Formula & Space group & System & Method & Remark & Result & expt. \\
\hline
Li2PdIn & F-43m & -1% uniaxial strain along [111] & PET-OMat-S (machine-learned potential) & - & energy relative to the unstrained structure 0.423 meV/atom; applied uniaxial stress (σ > 0 for tension) -0.861 GPa & - \\
MgCdS2 & R3m & -1.5% biaxial strain in the (10-10) plane & PBEsol & - & energy relative to the unstrained structure 2.835 meV/atom; average in-plane stress (tensile positive) -1.197 GPa & - \\
Mg$_2$PBr & R3m, no. 160 & same cell size and shape as Mg$_2$PI & vdW-DF-cx & - & stiffness matrix element C33 3.44 GPa; stiffness matrix element C44 4.17 GPa; Poisson's ratio ν$_H$ in the Hill approximation 0.243; longitudinal sound speed in the polycrystalline material 3.103 km/s; shear sound speed (polycrystalline) 1.809 km/s; Debye temperature derived from elastic moduli 191.1 K & - \\
FeCoB$_2$ & Pmn2$_1$, no. 31 & under biaxial strain of -1.5% in the (010) plane, other dimensions fixed & PBE & - & average DOS within approximately ±0.2 eV of the Fermi level 0.583 states/eV per atom; electron spin polarization in an energy window around E$_F$ -65.50 %; maximum spin magnetic moment on a single atom 1.205 μ_B; energy relative to the unstrained structure 7.823 meV/atom; average in-plane stress (tensile positive) -11.02 GPa & - \\
spinel MgGa$_2$O$_4$ & - & - & PBEsol & - & unit cell dimension a 8.365 angstrom; density 5.169 g/cm^3; mean nearest-neighbour distance 1.981 angstrom; shortest bond length from O to its first coordination sphere 1.972 angstrom; distance from oxygen to the furthest atom in its first coordination sphere 2.002 angstrom & a = 8.3 Å (H1_1 (spinel type), diffraction), density 5.298 g/cm³ (spinel, X-ray density) \\
YGaAlN$_3$ & P2$_1$, no. 4 & +2.4% strain applied along the [010] axis & PBE & - & electron effective mass m* 0.90 m_0 & - \\
Ti & P6/mmm, no. 191 & biaxial ε$_∥$ = +1.6%, (11$\bar{2}$0) plane & r2SCAN & - & V/N 17 Å³/atom & unstrained Ti (P63/mmc): volume 17.64 Å³/atom (diffraction) \\
zinc-blende GaAs & - & - & GFN1-xTB (tight binding) & - & G$_{VRH}$ 29.52 GPa; Young's modulus (Voigt–Reuss–Hill average) 75.31 GPa; stiffness matrix element C11 83.74 GPa; stiffness matrix element C12 42.03 GPa; stiffness matrix element C44 37.26 GPa; Poisson's ratio ν$_H$ in the Hill approximation 0.276 & shear modulus 46.6 GPa, Young's modulus 120 GPa (zincblende), C11 121.1 GPa, C12 53.8 GPa (cubic, single crystal), C44 59.44 GPa (single crystal, 300 K), Poisson's ratio 0.29 (sphalerite) \\
SnGe$_2$SiO$_8$ & C2, no. 5 & - & PBEsol & - & unit cell dimension a 7.049 angstrom; cell parameter along the b axis 7.016 angstrom; c-axis length 7.419 angstrom; density 3.802 g/cm^3; mean nearest-neighbour distance 1.719 angstrom; angle between the a and c axes of the conventional cell 90.05 degrees & - \\
CdI2-type PtSe$_2$ & - & - & LDA & doubtful: it includes the strain energy of another functional's geometry & E$_{form}$ -0.4 eV/atom & - \\
α-GaPO$_4$ & P3$_1$21, no. 152 & -0.5% strain applied along the [11$\bar{2}$0] axis & PBE & - & ⟨ε$_⊥$⟩ 0.107 % & - \\
RuP$_2$ & Pnnm, no. 58 & same cell size and shape as FeP$_2$ & PET-MAD-S 1.6+D3(BJ) (machine-learned potential) & - & bulk modulus B 428 GPa & - \\
Ti$_2$NbN$_3$ & Immm, no. 71 & biaxial ε$_∥$ = +2.25%, (001) plane & rev-vdW-DF2 & - & average DOS within approximately ±0.2 eV of the Fermi level 0.442 states/eV per atom & - \\
CoNiCuAl$_3$ & Cmcm, no. 63 & under 9 GPa & r2SCAN & - & distance from cobalt to the furthest atom in its first coordination sphere 2.892 angstrom; volume change -4.933 % & - \\
Rb$_4$PtPdC$_4$ & P$\bar{3}$m1, no. 164 & biaxial ε$_∥$ = +1.5%, (0001) plane & PBEsol & - & V/N 27 Å³/atom & - \\
P2TeSe & R-3m & - & PBEsol & doubtful & average Fermi velocity 13.03 10⁵ m/s & - \\